Computed values

## tetragonal Zn5Cu4Pd in P4/mmm
DFT-PBEsol results
B0: 142 GPa

## rhombohedral NbLiO3 in R3c, substitutional Si impurity at the Li site (Si(Li)), on 1 of 8 sublattice sites
AM05 results
remark: doubtful: it includes the strain energy of another functional's geometry
ΔE_sub: 2.44 eV

## trigonal Al5Ga in P-3m1
DFT-PBEsol results
E_f: 0.00 eV atom⁻¹

## tetragonal Hf2Ge in I4/mcm, (101) slab, 10.2 Å thick film
HSE03 results
calculated Eg: 0.00 eV
observed: bulk Hf2Ge (I4/mcm): band gap = 0 eV (metallic, no gap)

## Mg2MnGaN4 in Pmn21, (010) surface, 11.4 Å film
DFT-HSE06 results
highest spin magnetic moment among all atomic sites: 1.868 μB

## tetragonal SnPtRhSc in I-4m2, substitutional Co impurity at the Rh site (Co(Rh)), on 1 of 8 sublattice sites
DFT-r2SCAN results
unit-cell parameter a: 4.241 angstrom
unit cell dimension c: 7.492 angstrom
mean distance between the dopant and its 12 nearest neighbours: 2.875 angstrom
relative change in volume per atom: -0.070 %

## monoclinic MoW4S7Se3 in Cm, nanosheet, 1 monolayer
r2SCAN+D3(BJ) results
cleavage energy: 0.44 J/m2

## monoclinic PdBaO3 in C2/m
HSEsol results
remark: doubtful
electron effective mass m*: 1.05 m_0

## cubic Rh7Ta in Fm-3m
r2SCAN+rVV10 results
density of states within about 0.4 eV of the Fermi energy: 0.997 states/eV per atom

## HfSnPtS6 in P3m1, Pb substituting for Sn, 1 in 4
HSE06+D3 results
unit-cell parameter a: 3.601 angstrom
unit cell dimension c: 17.33 angstrom
mean distance between the dopant and its 6 nearest neighbours: 2.610 angstrom
relative change in volume per atom: 0.296 %

## rhombohedral SnY2C in R-3m, neutral Sn-site vacancy (V(Sn)), 28-atom supercell, referenced to the pure elements
DFT-HSE06 results
remark: doubtful: it includes the strain energy of another functional's geometry
ΔEf: 1.83 eV

## CaCu2In in Pmma, (001) surface, 7.2 Å film
DFT-r2SCAN results
work function φ: 3.73 eV

## Pt5Pd in P4/mmm, neutral B interstitial, 24-atom cell
DFT-PBEsol results
density of states within about 0.4 eV of the Fermi energy: 1.390 states/eV per atom

## monoclinic Al4InAs3Sb2 in C2
DFT-HSE06 results
shortest nearest-neighbor distance: 2.470 angstrom

## trigonal Ag3AuPt2 in P-3m1, substitutional Pb impurity at the Ag site (Pb(Ag)), on 1 of 18 sublattice sites
r2SCAN-L results
density of states within about 0.4 eV of the Fermi energy: 0.409 states/eV per atom

## Y7Ga3N2 in P2/m, Hg substituting for Ga (12-fold site), 1 in 6
DFT-PBEsol results
density of states within about 0.4 eV of the Fermi energy: 0.519 states/eV per atom